formula & space group & case & functional & remark & result & lab value \\
\hline
tetragonal Rh$_5$Ti$_4$Sc & P4/mmm & (110) surface, 8.4 Å thin film & HSE12s & doubtful: it includes the strain energy of another functional's geometry & surface energy 1.8 J m⁻² & - \\
cubic RhMoTaTi & F$\bar{4}$3m & - & PET-OMAD-S (machine-learned potential) & - & formation energy from the elements -0.4 eV/atom & - \\
IrY$_2$Si$_2$ & - & thin (100)-oriented layer, around 13 Å in thickness, indices relative to the ordered structure's axes, outermost Y exchanged for Lu & HISS+SOC & - & DOS near E$_F$ (about ±0.2 eV) 0.411 states/eV per atom & - \\
trigonal TlHgCsCl$_6$ & P312 & (11$\bar{2}$0) surface, 3.4 Å thin film & N12-SX & - & theoretical E$_g$ 4.3 eV & - \\
trigonal VMnRbBr$_6$ & P312 & - & r2SCAN & - & formation energy from the elements -1.5 eV/atom & - \\
trigonal In$_2$Mg$_7$ & P$\bar{3}$1m & (10$\bar{1}$0) surface, 9.5 Å thin film & r2SCAN & - & DOS near E$_F$ (about ±0.2 eV) 0.507 states/eV per atom & - \\
tetragonal AgFeSc$_2$ & P4/mmm & neutral Ag self-interstitial (Ag$_{\mathrm{i}}$), 32-atom supercell, referenced to the pure elements & OFR2 & doubtful: it includes the strain energy of another functional's geometry & formation energy 2.3 eV & - \\
tetragonal AlIn$_2$Te$_4$ & I$\bar{4}$2m & neutral Al self-interstitial (Al$_{\mathrm{i}}$), 28-site supercell & r2SCAN & - & DOS near E$_F$ (about ±0.4 eV) 0.181 states/eV per atom & - \\
cubic Co$_4$FeHf & F$\bar{4}$3m & - & r2SCAN & - & a 6.708 Å & - \\
hexagonal perovskite Ta$_4$Ba$_5$O$_{15}$ & - & - & DD-r²SCANH & - & theoretical widest gap in the density of states around E$_F$ 5.367 eV; theoretical energy gap between occupied and unoccupied states 5.367 eV & band gap 4.5 eV (powder, diffuse reflectance) \\
Pb2Bi2S3Po2 & P-3m1 & - & r²SCAN+rVV10 & - & a 4.273 Å; c-axis length 17.02 Å & - \\
NbSn2Te3SSe2 & Cm & - & MACE-MPA-0 (machine-learned potential) & doubtful: it includes the strain energy of another functional's geometry & NbSn$_2$S$_4$Se$_2$–NbSn$_2$Te$_4$Se$_2$ mixing energy (C2/m endmembers as reference) -21.61 meV per atom & - \\
monoclinic Ag$_4$Mg$_7$Ca$_3$ & C2/m & neutral Mg monovacancy (VMg) (site 3 of 4), 42-atom supercell, referenced to the pure elements & r²SCAN+SOC & doubtful: it includes the strain energy of another functional's geometry & formation energy 1.1 eV & - \\
rhombohedral AlY$_3$O$_6$ & R$\bar{3}$ & neutral O monovacancy (VO) (next to 1 Al), 40-atom supercell, referenced to the pure elements & PBEsol & - & formation energy 6.8 eV & - \\
Bi2YInO6 & Pc & - & rSCAN & doubtful: it includes the strain energy of another functional's geometry & formation energy from the elements -2.1 eV/atom & - \\
tetragonal Co$_3$ZrHf$_2$ & P4/mmm & - & HSE06 & doubtful & net magnetization 0.5 μB/atom & - \\
tetragonal Nb$_5$Ta$_4$Hf & P4/mmm & - & PBEsol & - & bulk modulus 180 GPa & - \\
tetragonal W$_7$Ti & P4/mmm & - & r2SCAN & - & a 4.474 Å; c-axis length 6.327 Å & - \\
AlZn$_2$CaSi & - & thin (100)-oriented layer, film thickness ca. 12 Å, Miller indices {100} referred to the underlying tetragonal lattice & PBEsol & - & a 4.105 Å; cell length b 10.87 Å; average nearest-neighbour interatomic distance 2.588 Å; thickness excluding van der Waals radii 10.36 Å & - \\
alpha-vanadium(V) oxide & - & Sc substituting for vanadium (Sc$_{\mathrm{V}}$), substitution level 1/8 & r²SCAN+D3(BJ)-ATM & - & ΔE$_{sub}$ 1.4 eV & - \\
tetragonal Cu$_2$La & I4$_1$/amd & (100) surface, 11.9 Å thin film & r²SCAN+SOC & - & WF 3.2 eV & - \\
tetragonal CuBa$_2$O$_4$ & I4/mmm & - & PBEsol & - & DOS near E$_F$ (about ±0.2 eV) 0.533 states/eV per atom & - \\
trigonal V$_2$NbTa$_3$C$_6$ & P3m1 & Mn substituting for vanadium (Mn$_{\mathrm{V}}$) (site 2 of 2), substitution level 1/8 & PBEsol & - & ΔE$_{sub}$ 1.9 eV & - \\
LaIrIn4 & Pmma & (001) surface, 7.4 Å film & SOGGA & doubtful: it includes the strain energy of another functional's geometry & surface energy 1.1 J m⁻² & - \\
orthorhombic Sn$_4$Ag & Ccce & - & WC & - & DOS near E$_F$ (about ±0.4 eV) 0.474 states/eV per atom & - \\
hexagonal Al$_5$W & P6$_3$22 & Nb substituting for Al (NbAl) (site 3 of 3), substitution level 1/30 & PBEsol & - & DOS near E$_F$ (about ±0.4 eV) 0.266 states/eV per atom & - \\
tetragonal perovskite TiSnO$_3$ & - & - & MACE-MPA-0 (machine-learned potential) & doubtful: it relaxed to a cell whose proportions differ from the given one's by over 8% & V/N 15 Å^3/atom & - \\
tetragonal Al$_5$In & P4/mmm & (110) surface, 8.3 Å thin film & SevenNet-0 (machine-learned potential) & - & surface energy 0.5 J m⁻² & - \\
HfGaAl & P4/nmm & (100) surface, 3.8 Å film & PBEsol & - & surface energy 1.8 J m⁻² & - \\
Ca2HfPbO6 & P21/c & F substituting for O (site 1 of 3), 1 in 24 & PBEsol & - & theoretical widest gap in the density of states around E$_F$ 1.635 eV; theoretical energy gap between occupied and unoccupied states 0.000 eV & - \\
orthorhombic AgAu$_3$La$_2$ & Fmmm & Cd substituting for Au (CdAu) (site 1 of 2), substitution level 1/18 & PET-OMAD-S (machine-learned potential) & doubtful: it relaxed to a cell whose proportions differ from the given one's by over 8% & ΔE$_{sub}$ 0.4 eV & - \\
trigonal PtAgRbF$_6$ & P312 & neutral interstitial Li atom (Li$_{\mathrm{i}}$), 27-atom supercell, referenced to the pure elements & PBEsol & - & formation energy -2.0 eV & - \\